{"compound": "SnGe", "space_group": "Cm", "system": "+0.5% biaxial strain in the (001) plane", "method": "GFN1-xTB (tight binding)", "energy relative to the unstrained cell [meV/atom]": 0.697, "mean in-plane stress, positive in tension [GPa]": 1.070}
{"compound": "SnGeSi4N8", "space_group": "Pm", "system": "-2% biaxial strain in the (001) plane", "method": "GFN1-xTB (tight binding)", "energy relative to the unstrained cell [meV/atom]": 8.870, "mean in-plane stress, positive in tension [GPa]": -6.167}
{"compound": "ordered Si0.5Ge0.5", "space_group": "I-4m2", "method": "GGA-PBEsol", "remark": "without LO-TO splitting", "highest zone-center phonon [cm-1]": 259, "experimental value": "Si0.5Ge0.5 (diamond-type random alloy, Fd-3m): highest zone-centre phonon = 490 cm⁻¹ (film, 300 K, Raman scattering)"}
{"compound": "gamma-molybdenum monocarbide", "system": "-0.5% [0001] uniaxial strain", "method": "GGA-PBE", "computed band gap [eV]": 0.00, "experimental value": "unstrained MoC (phase not stated): band gap = 0 eV (a metal, no gap)"}